crystal & space group & system & functional & result & observed \\
\hline
MoLi₄O₅ & No. 79 & - & HSE06 hybrid DFT & computed lowest direct bandgap 4.42 eV & - \\
PtCaN & No. 131 & - & r2SCAN+rVV10 & net spin moment 0.00 μB/atom & - \\
TaHg₂AgF₆ & No. 162 & - & r2SCAN+rVV10 & net spin moment 0.00 μB/atom & - \\
RbHfF5 & Cmcm & - & r2SCAN meta-GGA & volume 18.7 Å3/atom & RbHfF5 (P21/c): volume = 14.90 Å³/atom (diffraction) \\
Ni₂MgP₂ & No. 139 & - & r2SCAN meta-GGA & ρ(300 K) 16.7 uOhm cm & - \\
NbLuC₂ & No. 166 & - & DFT (PBEsol) & mean linear thermal expansion coefficient at 300 K (full QHA, PBEsol) 7.2 ppm/K; PBEsol thermal expansion mode cancellation ratio −α_neg/α_pos at 300 K 0.0 % & - \\
ThCa₂S₃ & No. 129 & - & r2SCAN, for the best-conducting or the mean polarisation & photon energy for an interband contribution of 1 to the imaginary permittivity (light polarized along the best-conducting direction or polarization-averaged) 0.33 eV; lowest plasmon energy (best-conducting or mean polarization) 1.92 eV & - \\
Ir₃LaB₂ & No. 191 & - & r2SCAN+rVV10 & volume 13.8 Å3/atom & volume = 13.82 Å³/atom (diffraction) \\
NiCrB₃ & No. 63 & - & r2SCAN meta-GGA & net spin moment 0.00 μB/atom & - \\
sodium hexafluoroaluminate & No. 146 & - & r2SCAN meta-GGA & net spin moment 0.00 μB/atom & - \\
ordered Ga₀.₅Al₁.₅O₃ & No. 33 & - & r2SCAN meta-GGA & ion-clamped dielectric constant 3.22; lowest optical phonon frequency 106 1/cm; frequency of the highest optical mode at the Γ point (LO–TO splitting included) 882 1/cm; 1/ε∞ − 1/ε_0 0.230 & - \\
MoCaBa₃O₇ & No. 4 & - & HSE06 hybrid DFT & computed band-gap energy 3.44 eV & - \\
cation-ordered rock-salt lithium orthoniobate & - & - & PBE0 & formation energy -2.52 eV/atom & - \\
LiCs₂PS₄ & No. 36 & - & DD-r2SCANH with spin-orbit coupling & computed band-gap energy 4.92 eV & - \\
Pr2Os3Rh3B4 & P6/mmm & - & r2SCAN+rVV10 & volume 13.5 Å3/atom & - \\
AlSiP & Imm2 & - & HSE06, of the electrons alone, at long wavelengths & Δn 0.092; index of refraction (n) 3.000 & - \\
L12 yttrium trialuminide & No. 221 & wavelength: 555, thickness: 10 & r2SCAN, from the optical spectrum & conduction-electron plasma energy 5.93 eV & - \\
B1 sodium chloride & - & - & r2SCAN meta-GGA & crystal density 2.19 g/cm³; energy relative to the most stable decomposition products -503 meV per atom & density = 2.165 g/cm³ (rock salt) \\
cesium uranate & No. 139 & temperature: 300 & Boltzmann equation in PET-OMat, on a structure that the potential relaxed and DFT didn't & mean LTC at 300 K (phonon Boltzmann equation, machine-learned force field) 3.31 W/m·K; κph at 300 K along the most thermally conductive direction, from the BTE using a machine learning potential (MLP) 4.52 W/m·K; LTC in the most thermally resistive direction at 300 K from the phonon Boltzmann equation with MLIP force constants 0.89 W/m·K; highest-to-lowest directional ratio of lattice thermal conductivity κl at 300 K obtained by solving the BTE with a machine learning potential (MLP) 5.05; directionally averaged lattice thermal conductivity κL of the isotopically pure crystal at 300 K from the phonon BTE with an ML potential 3.33 W/m·K; mean frequency-normalised phonon linewidth at 300 K from MLIP-based Boltzmann transport 3.3 % & - \\
potassium triselenide & No. 36 & - & r2SCAN+rVV10 & zero-frequency permittivity ε(0) used in polaron modelling 8.6 & - \\
Mn₃Br₈ & No. 12 & - & r2SCAN+rVV10 & formation energy -1.00 eV/atom & - \\
AlNaTe₂ & No. 33 & - & r2SCAN meta-GGA & orientation-averaged dn/dp 35.42 10⁻³ per GPa; maximum stress-optic coefficient 80.93 per TPa; maximum acousto-optic figure of merit M2 for longitudinal waves 23.26 10⁻¹⁵ s³/kg; maximum n⁷p²/(ρv) for Brillouin scattering 403.2 10⁻⁹ m² s/kg & - \\
ordered Sn₀.₅Ge₀.₅F₂ & No. 20 & - & r2SCAN+rVV10 & computed lowest direct bandgap 4.47 eV & - \\
VNbHgO₆ & No. 12 & - & r2SCAN+D4 & crystal density 5.98 g/cm³; energy relative to the most stable decomposition products 23 meV per atom & - \\